Computed values

According to r2SCAN, BrCdH (space group #1) has a highest Γ-point phonon frequency of the simulation cell of 4413 cm^-1.
At the LDA level, Ta2AlCo5 (space group C222) shows a magnetization M of 0.20 μ_B/atom.
At the PET-OMat-S+D3(BJ) (machine-learned potential) level, delafossite AgInO2 (space group R-3m) (-1% uniaxial strain along [11-20]) (remark: without LO-TO splitting) shows a highest-frequency Γ mode without LO–TO splitting of 584 cm^-1. Experimentally, unstrained AgInO2 (3-layer polytype, R-3m) has a highest zone-centre phonon of 614 cm⁻¹ (powder, Raman).
According to HSE12, antiperovskite OSnSr3 (space group #221) (-0.8% uniaxial strain along [001]) has a calculated minimum direct energy gap of 0.308 eV, a strain energy of 0.629 meV/atom and a uniaxial stress σ (positive in tension) of -1.053 GPa.
At the r2SCAN level, L12 MnNi3 (space group #221) (+2% uniaxial strain along [110]) shows a mean atomic volume of 11.3 A^3/atom. When unstrained MnNi3 (Pm-3m) is measured, the volume is 11.60 Å³/atom (diffraction).
According to PBEsol, Cl6KV (space group #148) has an incompressibility of 12 GPa.
According to r2SCAN, Li5PSe (space group #123) has a static ε_r of 17.2.
At the RPA@r2SCAN level, HfSnS2Te2 (space group P3m1) shows a formation energy from the elements of -0.80 eV per atom.
According to HSE06, RhTaTi2 (space group #123) has a formation energy from the elements of -0.53 eV per atom.
At the r2SCAN level, Nb2MoZn (space group P4/mmm) shows a mean atomic volume of 16.4 A^3/atom.
At the r2SCAN level, NbO7Sr2Ta (space group #8) shows an ε_∞ (isotropic average) of 3.155 and a zero-frequency electronic refractive index (directional average) of 1.776.
According to PET-OMat-S (machine-learned potential), YGaAl3N5 (space group Imm2) has a minimum optical phonon frequency ω_min at the Γ point (imaginary modes negative) of 97.77 cm^-1.